Compound; Symmetry; Case; observed; Theory; Volume [Å³/atom]
orthorhombic BaLaAl2Ge2; Pmm2; -; -; PET-MAD-S 1.6 (machine-learned potential); 25.8
rhombohedral PbZnTe2; R-3m; -; -; PBEsol; 27.4
tetragonal ScGaP2O8; P-4; biaxial ε_∥ = -2%, (001) plane; -; PBEsol; 16.7
Cu3Au-type ScPt3; -; -; volume 15.50 Å³/atom (diffraction); PBEsol; 15.4
orthorhombic LuFe2Co2Pb2; Pnnm; -; -; PBE; 18.2
Ga2AlN3; I-4m2; -; -; vdW-DF-cx; 11.3
LaTaO4; P2/c; -; LaTaO4 (Cmc21): volume 13.70 Å³/atom (diffraction); PBEsol; 13.6
scheelite-type sodium pertechnetate; -; -; -; SevenNet-0 (machine-learned potential); 14.8
tetragonal MgCdSn2Sb4; I-4; -; -; PET-OMat-S+D3(BJ) (machine-learned potential); 34.5
monoclinic Hg7SeSTe5; Cm; biaxial ε_∥ = +0.75%, (001) plane; -; SCAN; 32.4
orthorhombic ScTi3C4; Cmmm; -; -; PBEsol; 10.4
trigonal neodymium oxyselenide (Nd2O2Se); P-3m1; biaxial ε_∥ = +2%, (0001) plane; unstrained Nd2O2Se (P-3m1): volume 19.12 Å³/atom (diffraction); PET-OMat-S (machine-learned potential); 20.2
rhombohedral carbon (C); R-3m; -0.5% strain applied along the [11-20] axis; unstrained C (Fd-3m): volume 5.67 Å³/atom (293 K, diffraction); LDA; 8.6
gray tin (tin); -; -; volume 34.19 Å³/atom (diffraction); PBEsol; 34.9
trigonal lanthanum lutetium oxide (LaLuO3); P3m1; -; -; PBE; 14.9
TiSi; Cmmm; -; -; r2SCAN; 14.4
monoclinic Pt8Ge3Si5; Pm; -; -; PET-MAD-S 1.6 (machine-learned potential); 15.6
monoclinic HfMoV2O8; P2; -; -; RPBE; 12.7
hexagonal TaNbC2; P-6; -; -; PBEsol; 11.9
Co2PdFe; P21/m; -0.75% biaxial strain in the (001) plane; -; MACE-MPA-0 (machine-learned potential); 12.5
trigonal Hg2SeTe; P3m1; +1.2% strain applied along the [11-20] axis; -; Stillinger-Weber (force field); 31.0
rhombohedral Cd2PI; R3m; biaxial ε_∥ = +0.75%, (0001) plane; -; PET-OMat-S+D3(BJ) (machine-learned potential); 31.5
orthorhombic SnGe7; Amm2; +2% strain applied along the [100] axis; -; optB88-vdW; 26.3
Nb2W2As3P5; Cm; -1% uniaxial strain along [010]; -; r2SCAN; 16.1
tetragonal SrPbZrTiO6; I-4; -; -; SevenNet-l3i5 (machine-learned potential); 13.4
Al2NP; R-3m; +0.75% uniaxial strain along [1-100]; -; PBEsol; 11.8
monoclinic TaWMo2; P2/m; biaxial ε_∥ = +2%, (001) plane; -; revPBE; 17.0
tetragonal MnFeNi6; P4/mmm; -; -; PBEsol; 10.7
orthorhombic VTi3Si2Ge2; Pmmm; -; -; PBEsol; 14.6
hexagonal tungsten mononitride; P-6m2; -; volume 10.23 Å³/atom (diffraction); PBE; 10.4
tetragonal Nb3Mo3C4; P4mm; biaxial ε_∥ = -0.8%, (001) plane; -; PBEsol; 11.9
trigonal Ga3Sb2As; P3m1; -; -; PBEsol; 26.6